Simulation summary

Task: estimate the DFT (r2SCAN) result for Rb<sub>2</sub>TeI<sub>4</sub>Cl<sub>2</sub> [I4/mmm].
Answer: average volume per atom 40.5 Å³ per atom

Q: What does DFT (r2SCAN) give for BaAg2Sc2S5 [P4/mmm]?
A: The average volume per atom is 24.7 Å³ per atom.

Q: What does r2SCAN+D4 give for claudetite II (arsenic trioxide)?
A: The average volume per atom is 16.8 Å³ per atom.
Measurements on it find a volume of 15.41 Å³/atom (diffraction).

Task: estimate the DFT (r2SCAN) result for TmMgAg<sub>2</sub>Zn<sub>2</sub> [C222<sub>1</sub>].
Answer: average volume per atom 18.3 Å³ per atom

Task: estimate the DFT-PBE result for silver(II) fluoride [Pbca].
Answer: average volume per atom 15.4 Å³ per atom
Measurements on it find a volume of 13.59 Å³/atom (diffraction).

Q: What does DFT (r2SCAN) give for B2 HfPt [Pm-3m]?
A: The average volume per atom is 18.2 Å³ per atom.
Measurements on it find a volume of 16.85 Å³/atom (diffraction).

Task: estimate the r2SCAN+rVV10 result for CoPt<sub>2</sub>Hf<sub>3</sub>Se<sub>12</sub> [P-31m].
Answer: average volume per atom 22.4 Å³ per atom

Task: estimate the DFT (r2SCAN) result for Mg<sub>2</sub>Cd<sub>5</sub>Te<sub>2</sub>Se<sub>5</sub> [Imm2].
Answer: average volume per atom 29.7 Å³ per atom

Q: What does r2SCAN+U give for FeClF2 [Cc]?
A: The average volume per atom is 15.4 Å³ per atom.

Task: estimate the r2SCAN+U result for MgNiPtO4 [Imma].
Answer: average volume per atom 11.0 Å³ per atom

Q: What does r2SCAN+rVV10 give for NaNiAlO<sub>4</sub> [P2/m]?
A: The average volume per atom is 9.5 Å³ per atom.

Q: What does r2SCAN+rVV10 give for CrO2F2 [Fmm2]?
A: The average volume per atom is 13.9 Å³ per atom.
Experimentally, CrO2F2 (P21/c) has a volume of 12.49 Å³/atom (153 K, diffraction).

Task: estimate the DFT (r2SCAN) result for Cs<sub>2</sub>AuIF<sub>8</sub> [Immm].
Answer: average volume per atom 19.6 Å³ per atom

Task: estimate the r2SCAN+rVV10 result for NaCuSiS<sub>3</sub> [Cc].
Answer: average volume per atom 19.7 Å³ per atom

Task: estimate the DFT (r2SCAN) result for NaCu<sub>2</sub>F<sub>6</sub> [Imma].
Answer: average volume per atom 14.3 Å³ per atom

Task: estimate the DFT (r2SCAN) result for Cs<sub>3</sub>CuO<sub>3</sub> [C2/m].
Answer: average volume per atom 22.6 Å³ per atom